According to r²SCAN, SrCu₂F₆ (space group C2/c) has a cell volume per atom of 14.0 Å3/atom.

At the r2SCAN+rVV10 level, HgZn4Se5 (space group C2) shows a cell volume per atom of 23.6 Å3/atom.

According to r2SCAN+rVV10, NiIr₂S₄ (space group Fd3̄m) has a cell volume per atom of 16.4 Å3/atom.

At the r²SCAN level, KCu₂Cl₄F (space group P2₁/c) shows a cell volume per atom of 22.6 Å3/atom.

According to r2SCAN+rVV10, α-Bi₂Mo₃O₁₂ has a cell volume per atom of 13.8 Å3/atom. In experiments on it, the volume is 13.99 Å³/atom (diffraction).

According to r²SCAN, Zr₅GaBi (space group P6₃/mmc) has a cell volume per atom of 22.0 Å3/atom.

At the r²SCAN level, HfAl3Si (space group Pmmn) shows a cell volume per atom of 16.8 Å3/atom.

According to r2SCAN+rVV10, La2Th3 (space group I4/mmm) has a cell volume per atom of 32.5 Å3/atom.